Mg4CdO5 [R-3m, #166] by PBE => mean atomic volume 10.4 Å³/atom
NbP [I41md, #109], at 2 GPa by PET-OMAD-S+D3(BJ) (machine-learned potential) => mean atomic volume 14.9 Å³/atom
Si3C [R3m], -3% uniaxial strain along [0001] by Tersoff (force field) => mean atomic volume 14.4 Å³/atom
ZrTiWSi6 [P2, #3] by r2SCAN => mean atomic volume 14.6 Å³/atom
SrCoF4 [I4/mcm, #140] by PBE+U => mean atomic volume 14.9 Å³/atom
Mo3WS8 [Imm2, #44], +1% uniaxial strain along [100] by GFN1-xTB (tight binding) (remark: doubtful: it relaxed to a cell whose proportions differ from the given one's by over 8%) => mean atomic volume 17.7 Å³/atom
SiS2-type BeCl2 by rVV10 => mean atomic volume 21.6 Å³/atom [lab value: volume = 22.58 Å³/atom (diffraction)]
Fe2Pt3Ni3 [Cmmm, #65], at 15 GPa by MACE-MPA-0 (machine-learned potential) => mean atomic volume 12.4 Å³/atom
SiGe [P3m1, #156] by PET-OMAD-S (machine-learned potential) => mean atomic volume 21.2 Å³/atom
V6CoCu [P-6m2, #187] by PBE => mean atomic volume 13.0 Å³/atom
Pd2InAs [Pmn21, #31] by r2SCAN => mean atomic volume 17.9 Å³/atom
TiNbCSi [R3m, #160], at 6 GPa by SevenNet-0 (machine-learned potential) => mean atomic volume 13.1 Å³/atom
TiMo3Se3Te5 [P3m1, #156] by rev-vdW-DF2 => mean atomic volume 23.8 Å³/atom
Co4GeSi3 [R3, #146], +2% uniaxial strain along [11-20] by r2SCAN => mean atomic volume 11.0 Å³/atom
ZrSiC2 [P63mc, #186], -3% biaxial strain in the (0001) plane by PET-OMAD-S (machine-learned potential) => mean atomic volume 12.7 Å³/atom
Hg6STe5 [Cm, #8] by PBE => mean atomic volume 35.2 Å³/atom
CsCl-type LaZn [Pm-3m] by PBEsol => mean atomic volume 25.1 Å³/atom [lab value: volume = 26.37 Å³/atom (diffraction)]
ZrPtSe4 [P2/m, #10] by SevenNet-0+D3(BJ) (machine-learned potential) => mean atomic volume 22.0 Å³/atom
Mg3Zn5O8 [Pm, #6], -1% biaxial strain in the (001) plane by WC => mean atomic volume 12.4 Å³/atom
Si by WC => mean atomic volume 20.1 Å³/atom [lab value: volume = 20.02 Å³/atom (300 K, diffraction)]
ZrTi3CrN5 [I4mm, #107] by MACE-MPA-0 (machine-learned potential) => mean atomic volume 10.1 Å³/atom
Sn3SeTe2 [P-3m1, #164], -0.75% biaxial strain in the (0001) plane by PBEsol => mean atomic volume 29.2 Å³/atom
Hf2MoN3 [Immm], at 12 GPa by PET-OMat-S (machine-learned potential) => mean atomic volume 10.8 Å³/atom
hexagonal La2O3 [P-3m1], +3% biaxial strain in the (0001) plane by PBE+D3(BJ) => mean atomic volume 16.7 Å³/atom [lab value: unstrained La2O3 (Ia-3): volume = 18.62 Å³/atom (diffraction)]